Calculated properties

BaN2Si [Cmce]
functional: r2SCAN meta-GGA
computed E_g^dir: 3.57 eV
measured: band gap 4.1 eV (powder, diffuse reflectance)

Cl6Cu2Pt [R-3]
functional: r²SCAN+rVV10
computed E_g^dir: 1.08 eV
bandgap calculated with spin–orbit coupling (SOC): 0.99 eV